* NdAuIn intermetallic (P-62m, No. 189): r2SCAN meta-GGA mean atomic volume 24.3 Å3/atom; vs experimental value: volume = 23.64 Å³/atom (diffraction)
* KPrO2 (R-3m): r2SCAN meta-GGA G-modulus 44 GPa, elastic modulus (E) 110 GPa
* strontium zirconium oxide Sr$_4$Zr$_4$O$_{11}$ (Pm, No. 6), neutral O-site vacancy (V$_{\mathrm{O}}$), at the O-rich extreme: r2SCAN+rVV10 formation enthalpy 6.64 eV
* Li5AlSi2O8 (Pc), (010) surface: r2SCAN+rVV10 ionisation energy I at the semilocal level 6.39 eV, E$_{vac}$ − E$_{CBM}$ (semilocal DFT) 0.61 eV
* distrontium cuprate (Immm, No. 71): r2SCAN+U B$_0$ 108 GPa
* Ca2Bi2O5 (P-1), interstitial H: r2SCAN, against HSE06's band edges donor level below the CBM 0.87 eV, energy of the defect's acceptor level (E$_{VBM}$ = 0) 2.88 eV, depth ΔE of the deepest defect level from the closer of E$_c$ and E$_v$ 0.87 eV, E$_f$(H_i⁺) at the VBM referenced to H$_2$(g) -1.70 eV
* Y$_6$MgSi$_2$S$_{14}$ (P3, No. 143): an estimate of Ce³⁺'s light (r2SCAN+U ΔSCF and a learned potential's force constants, scaled to measurement) estimated photon energy of 5d → 4f emission from trivalent cerium 2.39 eV
* scandium nickel silicide Sc$_2$Ni$_2$Si (Immm, No. 71), (114) surface, spin polarization neglected: DFT (PBEsol) electron work function 3.50 eV